[r2SCAN+rVV10] rhombohedral GeSiAs₂ (R3m): enthalpy of formation = -0.05 eV per atom
[isotropic Eliashberg theory in r2SCAN] tetragonal V₂RuSi (P4₁22), spin-orbit: if heavy: T_c (iso. Eliashberg, r2SCAN, incl. any SOC correction) = 1.8 K
[r2SCAN, for the best-conducting or the mean polarisation] monoclinic NaAl₄W₃Re₄O₂₇ (Pc): lowest plasmon energy (best-conducting or mean polarization) = 1.94 eV
[HSE06 hybrid DFT] tetragonal Ag₂MgSiSe₄ (I4̄): calculated bandgap = 2.17 eV
[r2SCAN with independent particles and HSE06's gap, at 633 nm] monoclinic In₄SeS₃ (Cc), gap: HSE06, wavelength: 633, thickness: 500: refractive index n at 633 nm (below the direct band gap) = 3.19, birefringence at 633 nm (if below the direct band gap) = 0.633
[r2SCAN+rVV10] orthorhombic TlBiS₄ (Ibca), temperature: 300: maximum directional lattice thermal conductivity at 300 K from the Boltzmann transport equation with r2SCAN = 0.98 W/(m·K), r2SCAN-BTE orientationally averaged lattice thermal conductivity at 300 K in the isotopically pure limit = 0.80 W/(m·K), 4-phonon to total scattering rate ratio for heat-carrying modes (phonon BTE, r2SCAN, 300 K) = 14.0 %, Λ_50 at 300 K (phonon BTE, r2SCAN) = 5.5 nm, r2SCAN-BTE κ_l ∥ a at 300 K = 0.88 W/(m·K), b-axis κ_l at T = 300 K obtained by solving the BTE with the r²SCAN functional = 0.98 W/(m·K)
[r2SCAN+U] monoclinic Mg₄TiO₅ (P2/c): density = 3.93 g/cm³, E_compound − E_competing phases = 38 meV per atom
[r2SCAN meta-GGA] hexagonal bismuth trisulfide (P6₃mc), carriers: holes, per-atom: 0.1: r2SCAN-calculated critical temperature for superconductivity at a hole doping level of 0.1 per atom = 4.6 K, superconducting critical temperature T_c at a hole doping of 0.1 per atom (anisotropic theory, r2SCAN) = 5.0 K, e-ph coupling parameter for 0.1 doped holes per atom using the r²SCAN functional = 0.73, r2SCAN logarithmically averaged phonon energy ħω_log at a doping of 0.1 holes per atom = 11.0 meV
[r2SCAN meta-GGA] tetragonal BaIr₂BeB (I4mm): enthalpy of formation = -0.56 eV per atom
[r2SCAN meta-GGA] orthorhombic copper germanium telluride (Pnma): bulk modulus = 45 GPa
[r2SCAN+U] tetragonal RbTlCu₂O₂ (P4̄m2): net magnetic moment μ = 0.00 μB/atom
[r2SCAN meta-GGA] monoclinic BaCaFeN₂ (C2/m): density = 4.41 g/cm³, E_compound − E_competing phases = 35 meV per atom, cohesive energy per atom = 4.43 eV per atom
[r2SCAN+rVV10] Dy4Mg2HfZrO12 (P-1): shear modulus = 85 GPa, Young's modulus = 218 GPa
[r2SCAN meta-GGA] hexagonal TaWN₂ (P6̄m2): calculated bandgap = 0.00 eV
[the bands' velocities (r2SCAN, with PBEsol's spin-orbit correction)] cubic TaW₃ (Fm3̄m), spin-orbit: if heavy: ω_p (r2SCAN + SOC correction, if any) = 6.60 eV
[HSE06 hybrid DFT] pyrochlore yttrium digermanate: net magnetic moment μ = 0.00 μB/atom
[r2SCAN meta-GGA] K3Ba2N (P-3m1): bulk modulus = 10 GPa
[r2SCAN with the gap of HSE06, with independent particles] cubic ZrOSe (P2₁3): max. principal RI (λ = 532 nm) = 2.99
[r2SCAN, from the Fermi surface] orthorhombic WRh₂ (Cmcm): mean plasma frequency = 4.73 eV
[r2SCAN, at 300 K with vibrations] schiavinatoite (NbBO₄): vibrationally corrected r²SCAN volume at 300 K = 8.95 Å³ per atom [measured: volume 8.81 Å³/atom (diffraction)]
[DFT (PBEsol)] orthorhombic TaNb₅InBi (Pmm2): shear modulus = 35 GPa, Young's modulus = 98 GPa
[r2SCAN+rVV10] orthorhombic Ge₂SeS (Pmc2₁): enthalpy of formation = -0.24 eV per atom
[r2SCAN meta-GGA] tetragonal Mg₅Ag₂Sb₄ (I4̄): shear modulus = 21 GPa, Young's modulus = 54 GPa
[r2SCAN meta-GGA] orthorhombic Na₂ZnF₄ (Pbam): shear modulus = 30 GPa, Young's modulus = 78 GPa